Computed values

HfMnCrO6 (P312) by SCAN → net spin moment 0.56 μB/atom
cubic double perovskite Ba2CdOsO6 by AM05 → net spin moment 0.20 μB/atom
TiRhCoGe (R3m), biaxially strained by -0.8% in the (0001) plane by r2SCAN → net spin moment 0.00 μB/atom
Rb2VI5Br (I4mm) by PBEsol → net spin moment 0.11 μB/atom
Ba2CoWO6 (Fm-3m) by PBEsol → net spin moment 0.30 μB/atom; vs experiment: saturation moment per atom 0.21 μB (in a saturating field, 1.6 K, pulsed-field magnetization)
MgV2O5 (Cmcm) by B1WC → net spin moment 0.25 μB/atom
CaTiSeO6 (P-31m) by vdW-DF (remark: doubtful: a missing or small moment may come from starting with too little spin, or none) → net spin moment 0.00 μB/atom
FePtAuCu (I-4m2) by LDA → net spin moment 0.86 μB/atom
MnRh4Au (P-1) by r2SCAN → net spin moment 0.02 μB/atom
CoAl2SO8 (Cmmm), biaxially strained by +1.6% in the (001) plane by HSE06 → net spin moment 0.08 μB/atom
Ni3Cd (I4/mmm) by PBEsol → net spin moment 0.22 μB/atom
MnCoPd2Cu8 (I4mm), in the unit cell of MnCoPd2Ni8 by r2SCAN → net spin moment 0.49 μB/atom
NiCuF6 (R-3) by LDA → net spin moment 0.12 μB/atom
EuPt2C (P6_222) by PBE+U → net spin moment 1.75 μB/atom
FeTe (Cmcm), in the unit cell of VTe by r2SCAN → net spin moment 0.00 μB/atom
MnPd3Cu4 (Immm) by BEEF-vdW → net spin moment 0.56 μB/atom
FePtNi3 (Imm2) by HSE06 → net spin moment 1.27 μB/atom
Fe5Si (P-3m1), biaxially strained by +0.5% in the (0001) plane by PBEsol → net spin moment 1.58 μB/atom
Ni3Cu (Pmmn) by r2SCAN → net spin moment 0.47 μB/atom
TiCoPtAl (F-43m), +1.2% [001] uniaxial strain by PBEsol → net spin moment 0.39 μB/atom
WV2S4Se2 (P3m1) by HSE06+D3(BJ) → net spin moment 0.23 μB/atom
CoCu (P-3m1), P = 15 GPa by LDA+SOC → net spin moment 0.71 μB/atom
Ca3Fe2O4Cl2 (I4/mmm), in the unit cell of Sr3Fe2O4Cl2 by r2SCAN+rVV10 → net spin moment 0.69 μB/atom
MnPd5 (Cmmm) by WC → net spin moment 0.79 μB/atom
BaCo2Ge (P6_3/mmc), P = 1.5 GPa by PBEsol+SOC (remark: doubtful) → net spin moment 0.36 μB/atom
inverse Heusler Mn2CoGe (F-43m) by r2SCAN-L (remark: doubtful) → net spin moment 0.75 μB/atom; vs experiment: saturation moment per atom 0.7475 μB (polycrystal, 5 K, SQUID)
C15 YCo2 by LDA → net spin moment 0.00 μB/atom; vs experiment: YCo2 (amorphous): saturation moment per atom 1.07 μB (approximate, moment per Co atom)
Sc3Ag3VTe8 (R-3m), P = 6 GPa by N12 → net spin moment 0.11 μB/atom
Mn2GeSe4 (I-42m) by DD-r2SCANH → net spin moment 0.00 μB/atom
FeZn6 (Fm-3m), ferromagnetic configuration by MS2 → net spin moment 0.19 μB/atom
CuAs2O6 (P-1), -0.8% [010] uniaxial strain by r2SCAN+D3(BJ) → net spin moment 0.11 μB/atom
WRuNi2Ge2 (P4mm) by HSE06 → net spin moment 0.34 μB/atom